Computed values

- Nb3MoRu (Cmcm): PBEsol E_f -0.2 eV atom⁻¹
- Al2 Cu4 Y1 (I4/mmm): PBEsol density of electronic states g(E) within roughly 0.2 eV on either side of the Fermi level 0.382 states/eV per atom, shear modulus (VRH average) 57.39 GPa, polycrystalline Young's modulus (Hill) 148.6 GPa, single-crystal elastic constant C11 221.4 GPa, single-crystal elastic constant C12 91.73 GPa, single-crystal elastic constant C13 55.17 GPa
- Hf1 O8 Sn1 Zn4 (P2/m), neutral O monovacancy (VO) (next to 2 Hf and 2 Zn), supercell size: 28 atoms, reference: pure elements: MS-PBEl (remark: doubtful: it includes the strain energy of another functional's geometry) formation energy E_f 4.8 eV
- Mo1 S8 Ti1 V2 (Pmm2), neutral Mo on the vanadium site (Mo_V) (site 1 of 2), calculated in a cell of 24 atoms: rVV10 density of electronic states g(E) within roughly 0.4 eV on either side of the Fermi level 0.529 states/eV per atom, spin polarization near the Fermi level -1.24 %, net spin magnetisation per cell 2.522 μ_B, maximum spin magnetic moment on a single atom 0.777 μ_B
- Ir3 V2 Zn1 (P4/mmm), (101) facet, film 10.7 angstroms in thickness: rVV10 work function Φ 4.7 eV
- Ca2Cu2Ga, (100) film, about 8 Å thick, with Mg for the outermost Ca: HSE06 theoretical energy gap 0.0 eV
- As1 Nb1 Ni1 (Pnma), (100) facet, film 6.2 angstroms in thickness: r2SCAN E_surf 2.3 J m-2
- ScIrGa2 (P21/m), Ti substituting for Sc, 1 in 8: r2SCAN cell parameter a 4.198 Å, b-axis length 6.559 Å, unit-cell parameter c 5.241 Å, average distance from the dopant site to its 13 nearest neighbors 2.994 Å, relative change in mean atomic volume -0.939 %
- Mg3Y3Ir2Au (P-62m), (10-10) surface, 19.1 Å film: r2SCAN E_surf 1.2 J m-2
- S3 Sc2 (R-3c), (10-10) facet, film 3.7 angstroms in thickness: PBEsol ionization energy 6.4 eV
- Se1 Te6 Zn7 (R3m), neutral Te monovacancy (VTe) (site 5 of 6), calculated in a cell of 42 atoms: HSE06 theoretical maximum gap around the Fermi energy 1.601 eV, theoretical gap between the highest occupied and lowest unoccupied levels 1.601 eV
- La1 Ru1 Sn3 (I4mm): PET-OMat-S (machine-learned potential) V/N 26 Å3/atom; vs expt.: La1 Ru1 Sn3 (Pm-3n): volume 23.34 Å³/atom (diffraction)
- W9MoSi17 (C2): WC theoretical gap between the highest occupied and lowest unoccupied levels 0.000 eV
- Cu4 Ga1 P10 (R3m), neutral P monovacancy (VP) (site 4 of 4), calculated in a cell of 30 atoms: r2SCAN mean outward NN displacement Δr around the defect -0.532 Å, largest displacement of a host atom 1.754 Å
- As3 Rb1 Zn4 (P4/mmm), neutral Rb monovacancy (VRb), supercell size: 32 atoms, reference: pure elements: r2SCAN formation energy E_f 2.3 eV
- Al4 Ga1 N5 (Cm), neutral N on the Al site (NAl) (site 1 of 4), calculated in a cell of 50 atoms: r2SCAN+D3(BJ) net spin magnetisation per cell 2 μ_B, maximum spin magnetic moment on a single atom 0.676 μ_B
- Cl1 Cs2 Cu1 I5 Mn1 (Fmm2): r2SCAN+rVV10 (remark: doubtful) directional harmonic mean hole mass ⟨1/m_h*⟩⁻¹ 0.589 m_e, maximum spin magnetic moment on a single atom 4.227 μ_B
- Si4 Ti1 V1 (C2/m), (001) facet, film 14.2 angstroms in thickness: PBEsol E_surf 1.5 J m-2
- Al1 Nb1 O6 Ti1 (Cc), Ge on the Al site (GeAl), substituted fraction x = 1/4: HSE06 cell parameter a 12.19 Å, b-axis length 7.896 Å, unit-cell parameter c 5.369 Å, average distance from the dopant site to its 4 nearest neighbors 1.769 Å, relative change in mean atomic volume 1.492 %
- ScMnGe (P4/nmm): HSE06 theoretical energy gap 0.0 eV
- Ba1 Bi1 La1 Ni1 O6 (Cm), neutral Ba monovacancy (VBa), calculated in a cell of 40 atoms: HSE06 theoretical gap between the highest occupied and lowest unoccupied levels 0.000 eV
- Al6 Co5 (C2/m), Sn on the Al site (SnAl) (12-fold site), substituted fraction x = 1/18: vdW-DF3-opt2 (remark: doubtful: it includes the strain energy of another functional's geometry) ΔE_sub 1.1 eV
- Ir1 O3 (R-3c), (11-20) facet, film 7.2 angstroms in thickness: r2SCAN work function Φ 6.8 eV
- ScTiAl6 (P4/mmm), neutral Ti vacancy, 64-atom cell: PBEsol density of electronic states g(E) within roughly 0.4 eV on either side of the Fermi level 0.391 states/eV per atom